Simulation summary

rVV10 gives C8H9NSe [P-1] (+0.75% biaxial strain in the (001) plane) a unit-cell parameter a of 6.085 Å, a cell parameter along the b axis of 7.945 Å, a c of 8.555 Å, a theoretical density of 1.679 g/cc, an avg. NN distance rNN of 1.159 Å and a minimum first-shell distance around N of 1.040 Å.

r2SCAN meta-GGA gives Ti2ZnGa [P4/mmm] a unit-cell parameter a of 4.003 Å, a c of 3.827 Å, a theoretical density of 6.251 g/cc, an avg. NN distance rNN of 2.769 Å, a minimum first-shell distance around Zn of 2.769 Å and a maximum first-shell bond length around zinc of 2.830 Å.

r2SCAN meta-GGA gives YAu2Zn5 [Immm] (+1.5% biaxial strain in the (001) plane) a unit-cell parameter a of 3.779 Å, a cell parameter along the b axis of 7.585 Å, a c of 9.985 Å, a theoretical density of 9.397 g/cc, an avg. NN distance rNN of 2.641 Å and a minimum first-shell distance around Au of 2.579 Å.

Measurements on UNCl (P4/nmm) find a = 3.979, c = 6.811 Å (PbFCl type). GGA-PBEsol predicts that uranium nitride chloride (UNCl) [P4/nmm] has a unit-cell parameter a of 3.812 Å, a c of 6.967 Å, a theoretical density of 9.433 g/cc and an avg. NN distance rNN of 2.504 Å.

Experimentally, C22H12N2O2S (P-1) has a = 7.175, b = 10.612, c = 10.682 Å (173.1 K, X-ray diffraction, on the paper's own axes). rVV10 predicts that C22H12N2O2S [P-1] (at 2 GPa) has a unit-cell parameter a of 6.760 Å, a cell parameter along the b axis of 10.24 Å, a c of 10.40 Å, a theoretical density of 1.747 g/cc, an avg. NN distance rNN of 1.205 Å and a minimum first-shell distance around O of 1.457 Å.

In experiments on CuS (P63/mmc), a = 3.796, c = 16.36 Å (covellite) and the density is 4.6 g/cm³ (288 to 298 K). r2SCAN meta-GGA predicts that covellite copper monosulfide [P6_3/mmc] has a unit-cell parameter a of 3.773 Å, a c of 16.34 Å, a theoretical density of 4.727 g/cc and an avg. NN distance rNN of 2.187 Å.

HSE06 hybrid DFT predicts that CdZrSi2O7 [C2] has a unit-cell parameter a of 6.812 Å, a cell parameter along the b axis of 8.639 Å, a c of 4.738 Å, a theoretical density of 4.541 g/cc, an avg. NN distance rNN of 1.719 Å and a β (conventional cell) of 102.8 degrees.

r2SCAN meta-GGA gives Cu2HgPbSe2Te2 [C2] a unit-cell parameter a of 13.59 Å, a cell parameter along the b axis of 6.099 Å, a c of 6.098 Å, a theoretical density of 6.963 g/cc, an avg. NN distance rNN of 2.535 Å and a β (conventional cell) of 116.5 degrees.

rVV10 gives C28H15N5 [P-1] (remark: doubtful) a unit-cell parameter a of 6.700 Å.

When SeO2 (downeyite, P42/mbc) is measured, the density is 4.161 g/cm³ (X-ray). rev-vdW-DF2 predicts that selenium(IV) oxide (SeO2) [P1] has a unit-cell parameter a of 4.255 Å, a cell parameter along the b axis of 4.419 Å, a c of 5.211 Å, a theoretical density of 3.859 g/cc, an avg. NN distance rNN of 1.712 Å and a min. NN distance for Se of 1.646 Å.

r2SCAN meta-GGA gives Sn6Ge5Si [P3m1] (-0.8% biaxial strain in the (0001) plane) a unit-cell parameter a of 4.267 Å, a c of 21.52 Å, a theoretical density of 5.402 g/cc, an avg. NN distance rNN of 2.606 Å, a minimum first-shell distance around Ge of 2.493 Å and a maximum first-shell bond length around germanium of 2.658 Å.

HSE06 hybrid DFT gives MgCd6ZnS8 [P-42m] (at 4 GPa) a unit-cell parameter a of 5.688 Å, a c of 11.39 Å, a theoretical density of 4.601 g/cc, an avg. NN distance rNN of 2.414 Å, a minimum first-shell distance around S of 2.324 Å and a maximum first-shell bond length around sulfur of 2.502 Å.

r2SCAN meta-GGA predicts that Cd3HgSe4 [Pm] (-2.4% biaxial strain in the (100) plane) has a unit-cell parameter a of 7.259 Å, a cell parameter along the b axis of 4.251 Å, a c of 7.351 Å, a theoretical density of 6.251 g/cc, an avg. NN distance rNN of 2.637 Å and a minimum first-shell distance around Se of 2.633 Å.

GGA-PBEsol predicts that CoPd2Zn [P4mm] (-0.75% biaxial strain in the (001) plane) has a unit-cell parameter a of 2.712 Å, a c of 7.130 Å, a theoretical density of 10.68 g/cc, an avg. NN distance rNN of 2.556 Å, a minimum first-shell distance around Pd of 2.544 Å and a maximum first-shell bond length around palladium of 2.792 Å.

r2SCAN meta-GGA gives Sc4Ni6SnGe3 [Pm] a unit-cell parameter a of 7.303 Å, a cell parameter along the b axis of 4.186 Å, a c of 7.412 Å, a theoretical density of 6.745 g/cc, an avg. NN distance rNN of 2.534 Å and a β (conventional cell) of 109.3 degrees.

GGA-PBE predicts that Co3Zn2Sn [P-3m1] has a unit-cell parameter a of 4.182 Å and a c of 10.29 Å.

r2SCAN meta-GGA gives Ba3Ni2O6 [I4/mmm] a unit-cell parameter a of 3.903 Å, a c of 21.57 Å, a theoretical density of 6.320 g/cc and an avg. NN distance rNN of 2.158 Å.

HSE06 hybrid DFT gives GaAl3P2Sb2 [Cm] (+3% biaxial strain in the (001) plane) a unit-cell parameter a of 14.10 Å, a cell parameter along the b axis of 4.228 Å, a c of 6.984 Å, a theoretical density of 3.712 g/cc, an avg. NN distance rNN of 2.476 Å and a minimum first-shell distance around Sb of 2.602 Å.

HSE06 hybrid DFT predicts that ZnMn2TiO6 [R3] (+1.5% biaxial strain in the (0001) plane) has a unit-cell parameter a of 5.102 Å, a c of 13.90 Å, a theoretical density of 5.072 g/cc, an avg. NN distance rNN of 1.927 Å, a minimum first-shell distance around Mn of 1.894 Å and a maximum first-shell bond length around manganese of 2.287 Å.

HSE06 hybrid DFT predicts that Cs2PbHgCl6 [Fm-3m] (-2.4% uniaxial strain along [111]) has a unit-cell parameter a of 11.01 Å, a theoretical density of 4.418 g/cc, an avg. NN distance rNN of 2.916 Å, a minimum first-shell distance around Cl of 2.669 Å, a maximum first-shell bond length around chlorine of 2.834 Å and a mean strain normal to the load axis of 0.894 %.

In the lab, BiTaO4 (Pnna) shows a = 5.638, b = 11.773, c = 4.961 Å (diffraction, on the paper's own axes). In the lab, BiTaO4 (phase not stated) shows a density of 9.149 g/cm³ (from XRD lattice parameters). GGA-PBEsol gives bismuth tantalate (BiTaO4) [Pnna] a unit-cell parameter a of 5.655 Å, a cell parameter along the b axis of 11.76 Å, a c of 4.970 Å, a theoretical density of 9.123 g/cc and an avg. NN distance rNN of 1.975 Å.

r2SCAN meta-GGA gives HfZr2Ni4Ge4 [Immm] (+0.5% uniaxial strain along [100]) a unit-cell parameter a of 3.933 Å, a cell parameter along the b axis of 6.465 Å, a c of 12.91 Å, a theoretical density of 8.969 g/cc, an avg. NN distance rNN of 2.493 Å and a minimum first-shell distance around Hf of 2.747 Å.

When BaCu2O2 (I41/amd) is measured, a = 5.722, c = 10.064 Å (diffraction). HSE06 hybrid DFT predicts that BaCu2O2 [I4_1/amd] has a unit-cell parameter a of 5.755 Å, a c of 10.06 Å, a theoretical density of 5.907 g/cc, an avg. NN distance rNN of 1.998 Å, a minimum first-shell distance around Cu of 1.841 Å and a maximum first-shell bond length around copper of 1.841 Å.

HSE06+D3 gives NaTaI6 [C2/m] a unit-cell parameter a of 7.593 Å, a cell parameter along the b axis of 12.51 Å, a c of 7.345 Å, a theoretical density of 4.877 g/cc, an avg. NN distance rNN of 2.786 Å and a β (conventional cell) of 109.6 degrees.